When Gd2CuO4 (space group I4/mmm, #139) (-0.5% uniaxial strain parallel to [001]) is calculated with GGA-PBE, the maximum atom-resolved spin moment is 6.768 Bohr magnetons, the total energy per atom referenced to zero strain is 0.295 meV per atom and the longitudinal stress in uniaxial tension (+) or compression (−) is -1.065 GPa.
In experiments on MnI2 (CdI2 type, P-3m1) at ambient pressure, the ordered moment is 4.6 μB (for Mn, helimagnetic phase). We ran LDA+U on CdI2-type MnI2 (external pressure of 8 GPa) (remark: not the ground state) and found that its maximum atom-resolved spin moment is 4.447 Bohr magnetons.
When RbK2VO3 (space group P213, #198) is calculated with r²SCAN, the maximum atom-resolved spin moment is 0.000 Bohr magnetons.
When NaCo2TlO4 (space group C2/m, #12) is calculated with PBE+U, the maximum atom-resolved spin moment is 2.710 Bohr magnetons.
We ran PBE+U on SrLu2Mn2O7 (space group C2/m, #12) and found that its maximum atom-resolved spin moment is 3.970 Bohr magnetons.
When CaMn3Si7 (space group R-3c, #167) is calculated with GGA-PBE, the maximum atom-resolved spin moment is 1.990 Bohr magnetons.
In the lab, CuRh2O4 (I41/amd) shows an ordered moment of 0.56 μB (for Cu, reduced by quantum fluctuations, at 4 K, by neutron diffraction, on a powder). We ran r²SCAN on CuRh2O4 (space group Fd-3m) (+1% biaxial strain in the (001) plane) and found that its maximum atom-resolved spin moment is 0.372 Bohr magnetons.
When Li4SbNi3O8 (space group R-3m) is calculated with r²SCAN, the maximum atom-resolved spin moment is 1.450 Bohr magnetons.
When pyrochlore Dy2Hf2O7 (+0.5% uniaxial strain parallel to [110]) is calculated with GGA-PBEsol, the maximum atom-resolved spin moment is 4.819 Bohr magnetons and the longitudinal stress in uniaxial tension (+) or compression (−) is 1.291 GPa.
When Ta3VO8 (space group P2/m) is calculated with HSEsol, the maximum atom-resolved spin moment is 2.229 Bohr magnetons.
When Pb2MnS3 (space group C2/m) (+1.6% biaxial strain in the (100) plane, other dimensions held) is calculated with GGA-PBEsol, the maximum atom-resolved spin moment is 4.211 Bohr magnetons, the total energy per atom referenced to zero strain is 5.174 meV per atom and the average in-plane stress (tensile positive) is 2.269 GPa.
We ran LDA on MnVAs2Br2 (space group Pm, #6) and found that its maximum atom-resolved spin moment is 1.463 Bohr magnetons.